CuC5N2H5I (P-1): calculated and measured properties

Volume. Calculations give 11.7 Å³/atom with r²SCAN+rVV10. Experiment gives 12.04 Å³/atom (200 K, diffraction).